DFT results

Ti2CN [R-3m], +1% biaxial strain in the (0001) plane by GFN1-xTB (tight binding) -> energy relative to the unstrained cell 2.814 meV/atom, mean in-plane stress, positive in tension 4.421 GPa
Ti2NbRu4Al [R-3m], +1.6% biaxial strain in the (11-20) plane by DFT-PBEsol -> density of states within about 0.2 eV of the Fermi level 0.171 states/eV per atom
Al2NP [R-3m], +1.5% uniaxial strain along [1-100] by AM05 -> density of states within about 0.2 eV of the Fermi level 0.205 states/eV per atom, mean Fermi velocity 8.134 10⁵ m/s
C5Si7 [Cm] by PET-OMat-S (machine-learned potential) -> formation energy 0.46 eV per atom
CdZnW2O8 [P2], +0.8% biaxial strain in the (100) plane by DFT-PBEsol -> lattice constant a 4.786 Å, lattice constant b 5.873 Å, lattice constant c 5.026 Å, density 7.917 g/cm³, mean distance to the nearest neighbour 1.887 Å, shortest distance from Cd to its first shell of neighbours 2.192 Å
Cu2O [Pn-3m], +4.5% uniaxial strain along [110] by DFT-PBEsol -> volume 12.8 Å³ per atom; vs experiment: unstrained Cu2O (Pn-3m): volume = 12.97 Å³/atom (diffraction)
Si2C3 [R-3m] by DFT (LDA) -> calculated band gap 0.00 eV
ZrWN2 [R-3m] by DFT-PBEsol -> density of states within about 0.2 eV of the Fermi level 0.452 states/eV per atom, mean Fermi velocity 6.236 10⁵ m/s
AlSb [F-43m], -1.2% biaxial strain in the (001) plane by DFT-PBE -> lowest optical phonon at the zone centre (negative if imaginary) 308.5 cm⁻¹
MoSSe [P6_3mc], +2.4% biaxial strain in the (0001) plane by MACE-MPA-0+D3(BJ) (machine-learned potential) -> energy relative to the unstrained cell 17.77 meV/atom, mean in-plane stress, positive in tension 5.928 GPa
IrPtCuAl3 [P4mm] by MACE-MPA-0 (machine-learned potential) -> elastic constant C44 91.09 GPa
GaAl2As3 [P3m1] by GLLB-SC -> calculated smallest direct gap 1.854 eV
Fe2Ni2N [Cmmm] by DFT-PBEsol (remark: doubtful) -> lattice constant c 2.730 Å
CoAg3 [Pmmm] by DFT-PBE -> density of states within about 0.2 eV of the Fermi level 0.963 states/eV per atom, spin polarisation near the Fermi level -69.88 %, largest spin moment on one atom 1.691 μB
Fe6Co5Ni [Pmmm] by rSCAN -> density of states within about 0.4 eV of the Fermi level 0.629 states/eV per atom, spin polarisation near the Fermi level -58.05 %, largest spin moment on one atom 2.981 μB
ScIn3O6 [R3] by WC -> calculated smallest direct gap 1.986 eV
GeS, 2D sheet by BLYP -> calculated band gap 2.06 eV
Al4SbAs3 [Amm2] by DFT-PBEsol -> volume 24.5 Å³ per atom
AlN, 2D sheet, +0.8% biaxial strain in its plane by DFT-PBE -> mean distance to the nearest neighbour 1.825 Å, height between the outermost atoms 0.000 Å, shortest distance from Al to its first shell of neighbours 1.825 Å, longest distance from Al to its first shell of neighbours 1.825 Å
In2ClI [P4/mmm] by DFT-PBE -> bulk modulus 16 GPa
Sc2InGaO6 [R3] by DFT-HSE06 -> calculated smallest direct gap 5.120 eV
TiWS2Te2 [P3m1] by rev-vdW-DF2 -> calculated band gap 0.00 eV
VNb3N4 [R-3m], at 4 GPa by DFT-PBE -> lattice constant a 3.063 Å, lattice constant c 30.02 Å, density 7.876 g/cm³, mean distance to the nearest neighbour 2.155 Å, shortest distance from V to its first shell of neighbours 2.097 Å, longest distance from V to its first shell of neighbours 2.097 Å
PdPtSe2S2, sheet, +1.5% uniaxial strain along a shortest lattice vector by DFT-PBEsol -> electron affinity 4.21 eV
VSeTe, 2D sheet by DFT-PBEsol (remark: doubtful: the smearing may have much effect on the result) -> largest spin moment on one atom 0.761 μB
Ge3Si5 [Cmm2], at 2 GPa by GFN1-xTB (tight binding) -> volume 22.3 Å³ per atom
HgZnSnS4 [I-4], -3% uniaxial strain along [110] by DFT-PBEsol -> energy relative to the unstrained cell 3.000 meV/atom, uniaxial stress, positive in tension -1.295 GPa
Li2PbTa2O7 [I4/mmm] by DFT-PBEsol -> formation energy -2.52 eV per atom
Al4InN5 [R-3m] by DFT-PBEsol -> electron effective mass 0.48 electron masses
MoP [P-6m2], +2.4% biaxial strain in the (0001) plane by DFT-PBE -> lowest optical phonon at the zone centre (negative if imaginary) 366.3 cm⁻¹
cubic Cs2SnBr6 by PET-OMat-S (machine-learned potential) -> volume 39.8 Å³ per atom
Hf3Si3N8 [R3], +1.12% shear strain between [0001] and [1-100] by PET-OMAD-S (machine-learned potential) -> energy relative to the unstrained cell 0.365 meV/atom, shear stress 0.891 GPa